Calculated properties

FeIrO4 (I41md) by vdW-DF (remark: doubtful: it includes the strain energy of another functional's geometry) -> ΔHf -1.2 eV atom⁻¹
Co2NiW (P4/mmm), uniaxially strained by +2.4% along [001] by r²SCAN -> volume 11 Å^3/atom
Hf4NbS8Te2 (P3m1), uniaxially strained by +2% along [11-20] by r2SCAN+rVV10 -> average DOS within approximately ±0.4 eV of the Fermi level 0.289 states/eV per atom, E_strained − E_unstrained 3.367 meV/atom, uniaxial stress (tension positive) 2.345 GPa
CuFeNb3 (Fmmm), (001) in-plane biaxial strain of -0.75% by r²SCAN -> lattice parameter a 5.230 Å, cell length b 8.440 Å, cell parameter along the c axis 14.32 Å, density ρ 8.364 g/cc, mean NN distance 2.456 Å, minimum first-shell coordination distance d_min of Nb 2.484 Å
Y5NiS4 (I4/m) by LDA (remark: doubtful: it includes the strain energy of another functional's geometry) -> ΔHf -1.9 eV atom⁻¹
C6H8O4 (P1), +1.2% biaxial strain in the (010) plane by HSE06+D3 -> lattice parameter a 4.490 Å, cell length b 4.557 Å, cell parameter along the c axis 8.214 Å, density ρ 1.507 g/cc, mean NN distance 1.093 Å, minimum first-shell coordination distance d_min of O 0.975 Å [measured: C6H8O4 (P1): a = 4.558, b = 4.747, c = 8.15 Å (293 K, X-ray diffraction, on the paper's own axes)]
CdO3Sr2 (I4/mmm) by HSE (remark: doubtful) -> hole effective mass (harmonic mean over directions) 1.331 mₑ
AlB2-type B2Cr by GGA-PBEsol -> net magnetization 0.2 Bohr magnetons per atom
CrCu3 (I4/mmm) by mBEEF -> net magnetization 0.0 Bohr magnetons per atom
NiRuGe2 (P21/m) by r²SCAN -> average DOS within approximately ±0.2 eV of the Fermi level 0.441 states/eV per atom
NbCo4Ti5 (P4/mmm), at 9 GPa by CHGNet 0.3.0 (machine-learned potential) -> volume 13 Å^3/atom
Ni3Pt5Si4 (C2) by PET-OMat-S (machine-learned potential) -> ΔHf -0.6 eV atom⁻¹
GaHf4MgN2 (P-6m2) by rSCAN (remark: doubtful: it includes the strain energy of another functional's geometry) -> ΔHf -1.1 eV atom⁻¹
FeNi4Pd4 (C2/m) by EAM (force field) -> volume 13 Å^3/atom
BaC2 (C2/m) by HSE06@PBE -> theoretical minimum direct band gap 3.708 eV
C6H6BFO2 (P2_1/c), (010) biaxial strain, ε∥ = +2%, ε⊥ = 0 by GW (G₀W₀@PBE) -> theoretical energy band gap 6.5 eV
C6H7FO3 (P1), pressure: 2 GPa by r2SCAN+D3(BJ) -> volume 7 Å^3/atom [measured: C6H7FO3 (P1) at ambient pressure: volume = 8.39 Å³/atom (150 K, diffraction)]
ZrV2C (Cmcm), -1.2% biaxial strain in the (010) plane by PET-OMat-S (machine-learned potential) -> E_strained − E_unstrained 4.266 meV/atom, average in-plane normal stress (+ tensile, − compressive) -4.414 GPa
CoTi (Pm-3m), (110) in-plane biaxial strain of +1% by MACE-MPA-0 (machine-learned potential) -> volume 13 Å^3/atom
PtS10Ti4 (C2/m), (001) in-plane biaxial strain of +1% by vdW-DF-C09 (remark: doubtful: the gap is so narrow that the bands may be crossed or inverted) -> theoretical energy band gap 0.1 eV
OsPt3Si4Y2 (P-4m2) by r²SCAN -> bulk modulus B0 180 GPa
Ba4CrCuF12 (C2/m) by GGA-PBEsol -> theoretical energy band gap 1.8 eV
Co7Ir5 (P3m1) by MACE-MPA-0 (machine-learned potential) (remark: not the ground state; without LO-TO splitting) -> maximum zone-center phonon frequency (no LO-TO splitting) 245 1/cm
Ge2MnO5 (P-1) by SCAN (remark: not the ground state) -> net magnetization 0.6 Bohr magnetons per atom
InSCl (R3m) by rev-vdW-DF2 -> stiffness matrix element C33 28.79 GPa, stiffness matrix element C44 4.75 GPa, ν (Hill average) 0.320
As2Br2MoW (P3m1), (0001) biaxial strain, ε∥ = +2%, ε⊥ = 0 by HSE06+D3(BJ) -> theoretical energy band gap 1.1 eV
IrMgSc2 (P4/mmm), (110) in-plane biaxial strain of +0.5% by GGA-PBEsol -> average DOS within approximately ±0.2 eV of the Fermi level 0.614 states/eV per atom, Fermi velocity averaged over the Fermi surface 3.942 10⁵ m/s, E_strained − E_unstrained 0.261 meV/atom, average in-plane normal stress (+ tensile, − compressive) 0.555 GPa
CaO3S (P2_1/c) by MACE-MPA-0 (machine-learned potential) (remark: without LO-TO splitting) -> maximum zone-center phonon frequency (no LO-TO splitting) 898 1/cm
PtS6V2 (C2/m), uniaxially strained by -2% along [010] by rVV10 -> average DOS within approximately ±0.2 eV of the Fermi level 0.197 states/eV per atom, E_strained − E_unstrained 3.305 meV/atom, uniaxial stress (tension positive) -3.028 GPa
FeNb2S6 (Cm), uniaxially strained by +0.8% along [010] by rVV10 (remark: doubtful) -> effective mass of electrons 0.54 mₑ
Sc4SnTe3 (Pm-3m), on the lattice of Sc4GeTe3 by r2SCAN+SOC -> average DOS within approximately ±0.2 eV of the Fermi level 0.436 states/eV per atom
BaHfO8Ta2 (P-3m1) by GGA-PBEsol -> hole effective mass (harmonic mean over directions) 2.951 mₑ, Hill shear modulus 23.12 GPa, Hill Young's modulus EH 62.20 GPa, stiffness matrix element C11 118.8 GPa, stiffness matrix element C12 73.98 GPa